Q: What does DFT (PBE) give for Fe at the Co position (Fe_Co) (site 9 of 9) in Co9Cu5 (P3m1, #156) (doped with 11.1% iron)?
A: The density of electronic states g(E) within roughly 0.4 eV on either side of the Fermi level is 0.843 states/eV per atom, the spin polarisation near the Fermi level is -51.51 %, the total spin magnetic moment of the cell is 14.92 μ_B and the maximum spin magnetic moment on a single atom is 2.291 μ_B.

Task: estimate the DFT-LDA result for GaBP2 (R3m, #160) (remark: doubtful: the gap is so narrow that the bands may be inverted).
Answer: directionally averaged hole effective mass (harmonic mean) 0.260 mₑ

Task: estimate the MACE-MPA-0 (machine-learned potential) result for SnSi2CGe2 (P3m1, #156).
Answer: lowest optical phonon frequency at Γ (imaginary shown as negative) 58.28 cm⁻¹

Q: What does DFT (PBEsol) give for a freestanding sheet of α-germanium(II) sulfide (2-layer slab)?
A: The IP is 5.0 eV.
As measured, GeS (orthorhombic layered, Pnma) has an ionisation energy of 5.74 eV (XPS).